Computed values

At the hybrid DFT (HSE06) level, trigonal ZnPtTeO₆ (space group P3̄1c, no. 163) shows a computed band gap of 3.31 eV.

At the r²SCAN+U+rVV10 level, MnGa2Br6 (space group C2/c) shows a largest spin moment within a sphere of 4.48 μB.

According to r²SCAN+U+rVV10, monoclinic (NH₄)₂Cu₃(PO₃F)₄ (space group P2₁/c, no. 14) has a net magnetic moment of 0.00 μB/atom.

According to r²SCAN+rVV10, monoclinic Cs₂RbTl₃Cl₆ (space group C2/m, no. 12) has a quadrupole coupling size (Rb) of 7.05 MHz and a highest NQR line (Rb) of 3.65 MHz.

According to DFT (r2SCAN), DyAg5F8 (space group I-4) has an electron density of states mass of 0.49 m_e, an effective density of conduction states at 300 K of 8.7e+18 per cm³, a distance to the next conduction band of 4.27 eV, a hole mass of 6.3 m_e, a hole density of states mass of 11 m_e and an effective density of valence states at 300 K of 9.2e+20 per cm³.

According to hybrid DFT (HSE06), LiTlZn2O4 (space group I-42m) has a computed least direct gap of 1.84 eV, a computed band gap with spin-orbit coupling of 1.85 eV and a computed least direct gap with spin-orbit coupling of 1.85 eV.

At the DFT (r2SCAN) level, orthorhombic Pd₅Sn₃ (space group Cmmm, no. 65) shows a states at Fermi level with spin-orbit coupling of 0.36 per eV per atom.

At the DFT (r2SCAN) level, monoclinic Ag₂Cl₂F (space group Cc, no. 9) shows a states at the Fermi level of 0.53 per eV per atom.

According to hybrid DFT (HSE06), RbLaF4 (space group P4/mmm) has a computed least direct gap of 8.94 eV and a computed band gap with spin-orbit coupling of 8.53 eV.

According to hybrid DFT (HSE06), monoclinic MgCm₂IrO₆ (space group P2₁/c, no. 14) has a computed least direct gap of 1.23 eV.

At the DFT (r2SCAN) level, TaNbBeB (space group Amm2) shows a mean Bader charge (Ta) of 0.92 e, a mean Bader charge (Nb) of 0.75 e, a mean Bader charge (Be) of 0.63 e and a mean Bader charge (B) of -2.31 e.

At the r²SCAN+U level, monoclinic Ni₃PtO₆ (space group P2₁/c, no. 14) shows a states at the Fermi level per eV per atom of its element (Ni 3d) of 0.20, a states at the Fermi level per eV per atom of its element (Pt 5d) of 0.46 and a states at the Fermi level per eV per atom of its element (O 2p) of 0.32.

According to r²SCAN+U+rVV10 shifted to the HSE06 gap, orthorhombic chromium diiodide (space group Cmc2₁, no. 36) has a refractive index at long wavelengths of 2.16, an electronic permittivity of 4.69, a refractive index at 589 nm of 2.29, a birefringence at long wavelengths of 0.145, a birefringence at 589 nm of 0.142 and an onset of direct absorption at 1 per μm of 2.61 eV.

According to DFT (r2SCAN), tetragonal Th₂Al (space group I4/mcm, no. 140) has an interband ε2 (3 eV) of 10 and an interband ε2 (5 eV) of 5.5.

Experimentally, SrMnO3 (P63/mmc) has a volume of 11.64 Å³/atom (diffraction). At the r²SCAN+U level, monoclinic strontium manganite (space group C2/c, no. 15) shows a volume of 12.5 Å³/atom.

According to DFT (r2SCAN), monoclinic Au₄GaSn₂Sb (space group P2/m, no. 10) has a computed band gap with spin-orbit coupling of 0.00 eV.